According to B3LYP+SOC, orthorhombic lutetium oxide (Pnma) has a theoretical smallest valence-to-conduction band gap at the same k-point of 4.783 eV. In the lab, Lu2O3 (Ia-3) shows a band gap of 5.5 eV.

According to M06-2X, Sc2AlN3 (P21/m) has a theoretical smallest valence-to-conduction band gap at the same k-point of 4.272 eV.

At the HSE06 level, Na2ScGaS4 (I-4) shows a theoretical smallest valence-to-conduction band gap at the same k-point of 3.963 eV.

According to LC-ωPBE, Pb6SSe3Te2 (Pmm2) has a theoretical smallest valence-to-conduction band gap at the same k-point of 5.021 eV.

At the DD-PBE0 level, monoclinic hafnium trisulfide (P21/m) (uniaxial [010] strain of -4.5%) shows a theoretical smallest valence-to-conduction band gap at the same k-point of 1.435 eV. Measurements on HfS3 (monoclinic ZrSe3-type, P21/m) find a smallest direct gap of 2.3 eV (nanostructure, UV-vis-NIR absorption).

At the MVS level, trigonal PbZnSSe (P3m1) shows a theoretical smallest valence-to-conduction band gap at the same k-point of 2.028 eV.

At the WC level, rhombohedral Sr2AgAs (R-3m) (at the lattice parameters of Sr2AgP) shows a theoretical smallest valence-to-conduction band gap at the same k-point of 0.493 eV.

According to DSH, orthorhombic Al2Ga2PAs3 (Pmm2) has a theoretical smallest valence-to-conduction band gap at the same k-point of 2.177 eV.